KMg4PAs2 (space group P4/mmm), under 1 GPa by GW (G₀W₀@r2SCAN) => calculated smallest valence-to-conduction band gap at the same k-point 2.199 eV
C7H8O2Te (space group P-1), under 1 GPa by HISS+SOC => calculated smallest valence-to-conduction band gap at the same k-point 2.926 eV
KAg2BiCl6 (space group R-3) by M06-HF => calculated smallest valence-to-conduction band gap at the same k-point 9.901 eV
ordered SrTa0.5Nb0.5NO2 (space group P4cc), under 2.5 GPa by HSE => calculated smallest valence-to-conduction band gap at the same k-point 2.694 eV
ε-In2S3, shear strain of +1.8% between the [11-20] and [1-100] directions by BEEF-vdW => calculated smallest valence-to-conduction band gap at the same k-point 0.775 eV [lab value: unstrained In2S3 (β, I41/amd): smallest direct gap = 2.03 eV (300 K, optical)]
Ga4AlPN6 (space group R3), with the lattice vectors of Ga4AlBN6 by HSE => calculated smallest valence-to-conduction band gap at the same k-point 2.589 eV, hole effective mass (harmonic mean over directions) 1.367 m0
ordered Sn0.5Si0.5S0.5Se1.5 (space group P2_1/m) by r²SCAN => calculated smallest valence-to-conduction band gap at the same k-point 1.052 eV
BiAs7S12 (space group Pm), biaxial ε_∥ = -0.8%, (010) plane by r2SCAN+D3(BJ) => calculated smallest valence-to-conduction band gap at the same k-point 1.164 eV
InSb (space group P4_2/mnm) by r²SCAN (remark: doubtful: the gap is so narrow that the bands may be crossed or inverted) => calculated smallest valence-to-conduction band gap at the same k-point 0.095 eV [lab value: InSb (zinc blende, F-43m): band gap = 0.24 eV]
NaAcFeH6 (space group P3m1) by HSE => calculated smallest valence-to-conduction band gap at the same k-point 3.049 eV
K2PtF6 (space group P-3m1) by HSE06@PBE => calculated smallest valence-to-conduction band gap at the same k-point 4.762 eV
ordered Ga0.5Al0.5Sb (space group P3m1) by evGW0@r2SCAN => calculated smallest valence-to-conduction band gap at the same k-point 1.105 eV
Ba4Zr3Se10 (space group I4/mmm) by evGW@r2SCAN => calculated smallest valence-to-conduction band gap at the same k-point 1.162 eV
Na4Y2ScInTe8 (space group C2/m) by B1WC => calculated smallest valence-to-conduction band gap at the same k-point 0.244 eV
C9H8BrNO (space group P-1), under 4 GPa by HSE06+D3(BJ) => calculated smallest valence-to-conduction band gap at the same k-point 3.929 eV
C6H14N8NiO2 (space group P2_1/c), under 4 GPa by rVV10 => calculated smallest valence-to-conduction band gap at the same k-point 1.220 eV